Calculated properties

compound	space group	case	measured	method	remark	result
RbCuC<sub>2</sub>	P4<sub>2</sub>/mmc, No. 131	-	volume = 25.13 Å³/atom (diffraction)	MS1	-	volume 26.0 Å³/atom
CsPdCl3	C2/m	-	-	LDA	-	hole mass (harmonic mean over directions) 2.297 m_e
CaMgTe2	R-3m	-1.2% biaxial strain in the (0001) plane	-	PBEsol	-	volume 28.0 Å³/atom
SiTe<sub>2</sub>	Fdd2, No. 43	-	-	HSE06	-	calculated band gap 1.91 eV
Al<sub>4</sub>NP<sub>2</sub>As	Pmm2, No. 25	-	-	LDA	doubtful	mean electron mass 0.27 m_e
Ta<sub>5</sub>NbN<sub>6</sub>	I4/mmm, No. 139	-	-	r2SCAN+SOC	-	density of states within about 0.4 eV of the Fermi level 0.618 states/eV per atom
BiSb3S6	Cm	at 1 GPa	-	HISS	-	calculated smallest direct gap 1.117 eV
Fr3AtI2Br3Cl3	Cm	-	-	PBEsol	-	bulk modulus 11 GPa